## MgCu2-type CaAl2
DFT-HSE06 results
volume: 21.5 Å³/atom
experiment: volume = 21.49 Å³/atom (diffraction)

## TiRuRhAl in P4mm, tetragonal
PET-OMAD-S (machine-learned potential) results
volume: 13.7 Å³/atom

## NbSe2Cl2 in C2/m, monoclinic
HSE06+D3 results
volume: 23.6 Å³/atom
experiment: NbSe2Cl2 (P-1): volume = 23.68 Å³/atom (diffraction)

## full-Heusler Co2FeSi
DFT-HSE06 results
volume: 11.1 Å³/atom

## Zr2TiAu in P42/mmc, tetragonal
r2SCAN+SOC results
volume: 19.4 Å³/atom

## BaIn2O4 in Fd-3m
DFT-r2SCAN results
volume: 16.1 Å³/atom
experiment: BaIn2O4 (P21/c): volume = 14.68 Å³/atom (diffraction)

## PtAg3 in Pm-3m, cubic, +3% uniaxial deformation along [111]
PET-OMAD-S (machine-learned potential) results
volume: 16.3 Å³/atom

## zinc tungsten oxide in C2/c, monoclinic
r2SCAN+rVV10 results
volume: 11.8 Å³/atom
experiment: ZnWO4 (P2/c): volume = 11.03 Å³/atom (diffraction)

## CaAgBi in F-43m, cubic
WC results
volume: 26.9 Å³/atom

## PtGaSi in F-43m, cubic
vdW-DF-cx results
volume: 16.9 Å³/atom

## Au4SnSiBi4 in Pm, -0.75% biaxial strain in the (001) plane
PET-MAD-S 1.6 (machine-learned potential) results
volume: 25.6 Å³/atom

## AuGaS2 in R-3m
DFT-r2SCAN results
volume: 20.2 Å³/atom

## MgBeSn2As4 in I-4, tetragonal
DFT-PBEsol results
volume: 24.6 Å³/atom

## BeZn5S4Te2 in Cm, monoclinic
DFT-PBEsol results
volume: 21.0 Å³/atom

## Cu3Ti in Fm-3m
DFT-PBEsol results
volume: 12.4 Å³/atom

## SrLaFe in Cmcm, orthorhombic
MACE-MPA-0 (machine-learned potential) results
volume: 34.1 Å³/atom

## Y2GaAl in Fm-3m
DFT-PBEsol results
volume: 22.3 Å³/atom

## ordered CaSn0.5Ge0.5S2 in P2/m, monoclinic
B3LYP results
volume: 24.1 Å³/atom

## ordered ZnSe0.5Te0.5 in R3m, rhombohedral, +1% biaxial strain parallel to (0001)
SevenNet-0 (machine-learned potential) results
volume: 26.9 Å³/atom

## AgHg2InTe4 in I-42m, tetragonal
DFT-r2SCAN results
volume: 34.8 Å³/atom

## ordered GaP0.6As0.2Sb0.2 in R3m, rhombohedral
r2SCAN+D4 results
volume: 22.1 Å³/atom

## Ga6Si5 in R-3c
PET-MAD-S 1.6 (machine-learned potential) results
volume: 18.9 Å³/atom

## YFe2GeSi in I4mm, tetragonal, +1.5% biaxial strain parallel to (001)
DFT-r2SCAN results
remark: doubtful: it relaxed to a cell whose proportions differ from the given one's by over 8%
volume: 16.4 Å³/atom

## V2Zn2C in R-3m, rhombohedral
rMS-RPBEl results
volume: 12.6 Å³/atom